Within vdW-DF-C09, Mg$_2$ZnN$_2$ [I4/mmm, No. 139] (-2% uniaxial strain along [100]) is found to have a calculated bandgap energy of 0.15 eV.

ordered Sc$_{0.5}$Ga$_{0.5}$N [R$\bar{3}$m, No. 166] (+2.4% uniaxial strain along [11-20], other dimensions held) was studied in WC, where its calculated minimum direct band gap equals 2.540 eV.

Pb$_3$SnSeTe$_3$ [P4/mmm, No. 123] was studied in GAM, where its G$_H$ equals 19.94 GPa, its VRH Young's modulus equals 49.41 GPa, its elastic constant C$_{11}$ equals 58.66 GPa, its elastic constant C$_{12}$ equals 28.22 GPa and its elastic constant C$_{13}$ equals 8.93 GPa.

MoGeSi [C2/m, No. 12] was studied in HISS, where its calculated bandgap energy equals 0.00 eV.

Within HSE06, Sr$_2$AgGa [P4/mmm, No. 123] is found to have a calculated bandgap energy of 0.00 eV.

Fr2Rb6TeSe3 [Fmm2] was studied in HSE06, where its V/N equals 48.3 Å³/atom.

ordered BaGa$_{0.5}$Al$_{3.5}$ [P$\bar{4}$m2, No. 115] was studied in HSE06, where its lowest Γ-point phonon frequency excluding acoustic modes (imaginary reported as negative) equals 35.34 cm^-1.

Sc$_3$InYN$_5$ [Imm2, No. 44] was studied in HSE06, where its V/N equals 12.2 Å³/atom.

ZrSn$_2$S$_4$Se$_2$ [P3m1, No. 156] (at 1 GPa) was studied in rVV10 (remark: without LO-TO splitting), where its highest optical phonon frequency at Γ equals 326 cm^-1.

Within optB88-vdW, D022 VPd3 [I4/mmm] (+2% biaxial strain in the (001) plane, other dimensions held) is found to have a N(E) within ~0.2 eV of E$_F$ of 0.893 states/eV per atom, an average Fermi velocity of 2.801 10⁵ m/s, a spin polarisation of the electronic states near the Fermi level of 42.54 % and a highest spin magnetic moment among all atomic sites of 0.760 μB.

AlBAsSb [Pmm2, No. 25] was studied in PET-OMat-S (machine-learned potential), where its V/N equals 21.3 Å³/atom.

MgCdZnO$_3$ [P2$_1$/m, No. 11] was studied in PBEsol (remark: doubtful), where its mean high-frequency relative permittivity equals 5.057, its directionally averaged lattice thermal conductivity κ$_L$ at 300 K equals 3.152 W/(m·K), its mean phonon thermal conductivity κ$_{ph}$ at 300 K, excluding phonon-isotope scattering equals 3.171 W/(m·K) and its n$_{avg}$ (long-wavelength limit, mean over directions) equals 2.249.

Cd$_4$HgS$_4$Se [R3m, No. 160] was studied in PBEsol, where its G$_H$ equals 16.59 GPa, its VRH Young's modulus equals 45.50 GPa, its elastic constant C$_{11}$ equals 86.49 GPa, its elastic constant C$_{12}$ equals 47.39 GPa, its elastic constant C$_{13}$ equals 42.55 GPa and its elastic constant C$_{33}$ equals 92.54 GPa.

LiAg$_2$Sc$_3$O$_6$ [C2/m, No. 12] was studied in MACE-MPA-0 (machine-learned potential) (remark: without LO-TO splitting), where its highest optical phonon frequency at Γ equals 602 cm^-1.

Within PBEsol, KScMnCl$_6$ [P312, No. 149] (remark: without LO-TO splitting) is found to have a highest optical phonon frequency at Γ of 313 cm^-1.

Within r2SCAN, HfZr3P4 [Pm-3m] is found to have a lattice parameter a of 5.275 Å, a calculated density of 6.519 g/cc and a mean NN distance of 2.637 Å.

Within HSE06, Sr$_2$CaSnTe$_2$Se$_2$ [P2/m, No. 10] (+3.6% shear strain between [001] and [010]) is found to have a calculated bandgap energy of 2.28 eV.

Within BEEF-vdW, InTaO4 [C2/m] is found to have a V/N of 14.8 Å³/atom. Measurements on InTaO4 (P2/c) find a volume of 11.98 Å³/atom (diffraction).

Within LAK, ordered Sc$_{0.5}$Al$_{0.5}$N [R$\bar{3}$m, No. 166] (at 8 GPa) is found to have a V/N of 9.7 Å³/atom.

Within SevenNet-l3i5 (machine-learned potential), Ta$_2$Ni$_3$Rh [R$\bar{3}$m, No. 166] is found to have a V/N of 13.8 Å³/atom.

Within r2SCAN, ordered In$_{0.75}$Al$_{0.25}$P [Pmm2, No. 25] is found to have a V/N of 24.3 Å³/atom.

ScTiN [P$\bar{6}$m2, No. 187] was studied in LDA, where its V/N equals 13.2 Å³/atom.

Within PBEsol, Al$_4$B$_2$As$_3$Sb$_3$ [P3m1, No. 156] is found to have a G$_H$ of 29.48 GPa, a VRH Young's modulus of 76.87 GPa, an elastic constant C$_{11}$ of 92.04 GPa, an elastic constant C$_{12}$ of 45.81 GPa, an elastic constant C$_{13}$ of 40.83 GPa and an elastic constant C$_{33}$ of 161.8 GPa.

Sr$_5$Sb$_2$OTe [P4/mmm, No. 123] was studied in SevenNet-0 (machine-learned potential), where its lowest Γ-point phonon frequency excluding acoustic modes (imaginary reported as negative) equals 20.76 cm^-1.